Simulation summary

| crystal | symmetry | case | method | remark | result | measured |
|---|---|---|---|---|---|---|
| Pb₂GeS₃ | P3̄m1 | under biaxial strain of +2.4% in the (0001) plane | TASK | - | calculated direct band gap 0.870 eV | - |
| BaH2 | Pnma | - | PBE0@PBE | - | calculated electronic band gap 4.4 eV | - |
| Ca₂HfSnO₆ | Amm2 | - | GGA-PBE | doubtful | mh* (harmonic average over directions) 1.660 m_0 | - |
| BaSrW2O8 | I-4 | +0.75% biaxial strain in the (001) plane | LAK | - | volume per atom 16 A^3/atom | - |
| Si₇Ge₄Sn₃ | Cm | - | PET-OMat-S (machine-learned potential) | - | incompressibility 62 GPa | - |
| Fe₃Co₂Mn₇ | P4̄m2 | - | GGA-PBEsol | - | DOS within ~0.4 eV of EF 1.497 states/eV per atom | - |
| Ru2PtAg | P3m1 | -3% biaxial strain in the (0001) plane | GGA-PBEsol | doubtful | E_strain 49.78 meV per atom | - |
| WSSe | P2/m | - | rev-vdW-DF2 | - | calculated electronic band gap 0.0 eV | WSSe (P3m1): optical gap 1.9 eV (film, 1 layer, 0 K, photoluminescence) |
| Sc₂PbSnO₆ | Pmm2 | - | SevenNet-l3i5 (machine-learned potential) | - | volume per atom 16 A^3/atom | - |
| Pb₂SrIrO₆ | Fm3̄m | - | revPBE | - | heat of formation -1.2 eV atom⁻¹ | - |
| Er₂HfMn₂₀C₆ | Fm3̄m | - | GGA-PBE | - | cell length a 10.69 Å | - |
| ordered Mg₀.₇₅Zn₀.₂₅O | Pm3̄m | +1.5% shear, axes [001] and [110] | GGA-PBEsol | doubtful | mh* (harmonic average over directions) 0.941 m_0 | - |